monoclinic AgCdAlTe3 in Cm, (001) in-plane biaxial strain of +0.8%
functional: PET-MAD-S 1.6 (machine-learned potential)
E_strain: 0.720 meV per atom
average in-plane stress (tensile positive): 0.430 GPa

tetragonal MgCo4Zn3 in P4/mmm
functional: HSE06
remark: doubtful: the cell is unstable against strain in DFT
incompressibility: 102 GPa

tetragonal YScS in P4/nmm
functional: PBEsol
computed E_gap: 0.0 eV

orthorhombic Sc8Ru6CoRh in Cmmm, uniaxially strained by +1.5% along [010]
functional: PET-OMAD-S (machine-learned potential)
E_strain: 2.079 meV per atom
axial stress under uniaxial loading (tensile positive): 2.806 GPa

rhombohedral Pt4GeS4Se in R3m
functional: PET-OMat-S (machine-learned potential)
remark: without LO-TO splitting
ω_max(Γ): 254 cm-1

Pb6SSe4Te in P3m1, +2.4% biaxial strain in the (0001) plane, other dimensions held
functional: HSE06
computed E_gap: 0.9 eV

monoclinic Pb2STe in C2/m
functional: PBEsol
remark: doubtful: it relaxed to a cell whose proportions differ from the given one's by over 8%
formation energy from the elements: -0.4 eV per atom

rhombohedral Mo3Ru2Cu3 in R32
functional: PBEsol
lowest optical phonon frequency at Γ (imaginary shown as negative): 98.64 cm-1

tetragonal In8N7Sb in P-4m2
functional: PET-OMAD-S (machine-learned potential)
G_H: 39.13 GPa
Hill Young's modulus E_H: 104.8 GPa
C11: 173.1 GPa
C12: 61.71 GPa
C13: 92.86 GPa
C33: 135.8 GPa

BaRuN3 in Cmcm
functional: vdW-DF-cx
formation energy from the elements: -0.6 eV per atom

orthorhombic Au2AlGaSe4 in I222, with the lattice vectors of Au2AlGaS4
functional: BEEF-vdW
remark: doubtful: it relaxed to a cell whose proportions differ from the given one's by over 8%
computed E_gap: 1.0 eV

tetragonal Nb5S2 in I4/mmm
functional: LDA
remark: doubtful: it includes the strain energy of another functional's geometry
formation energy from the elements: -0.7 eV per atom

orthorhombic AuIn2 in Pnma, (001) in-plane biaxial strain of -3%
functional: OFR2
computed E_gap: 0.0 eV
measured: unstrained AuIn2 (Fm-3m): band gap 0 eV (a metal, no gap)

monoclinic C4H2N4S4 in C2/c, under 6 GPa pressure
functional: DD-RSH-CAM
computed lowest direct band-gap energy E_dir: 5.073 eV

trigonal HfZr2SiC4 in P3m1, under 5 GPa pressure
functional: PBEsol
V/N: 14 Å^3/atom

cubic YGaO3 in Pm-3m, with the lattice vectors of LaGaO3
functional: HSE06
computed lowest direct band-gap energy E_dir: 4.871 eV
directionally averaged hole effective mass (harmonic mean): 0.801 m_0

tetragonal Ca4Bi2O in I4/mmm, (100) in-plane biaxial strain of +1.5%
functional: r2SCAN
V/N: 27 Å^3/atom

orthorhombic InB4P2As3 in Imm2
functional: GFN1-xTB (tight binding)
remark: doubtful: it relaxed to a cell whose proportions differ from the given one's by over 8%
Debye temperature from elastic wave velocities: 531.3 K

alpha-zinc pyrovanadate in C2/c, under 4.5 GPa pressure
functional: PBEsol
V/N: 12 Å^3/atom
measured: Zn2V2O7 (C2/m) at ambient pressure: volume 12.71 Å³/atom (diffraction)

GaSb2Se in C2/m, started as C2/m
functional: HSE06
computed lowest direct band-gap energy E_dir: 0.923 eV

Ba4Zr3TiO12 in P4/mmm
functional: r²SCAN+rVV10
remark: doubtful
directionally averaged hole effective mass (harmonic mean): 1.467 m_0

tetragonal Pd5InSb in P4/mmm
functional: revTPSS
remark: doubtful: it includes the strain energy of another functional's geometry
formation energy from the elements: -0.5 eV per atom

rhombohedral MnCoF6 in R-3
functional: PBEsol
formation energy from the elements: -2.1 eV per atom

CeYAu4In2 in P4/mmm
functional: SOGGA11
remark: doubtful: it includes the strain energy of another functional's geometry
formation energy from the elements: -0.6 eV per atom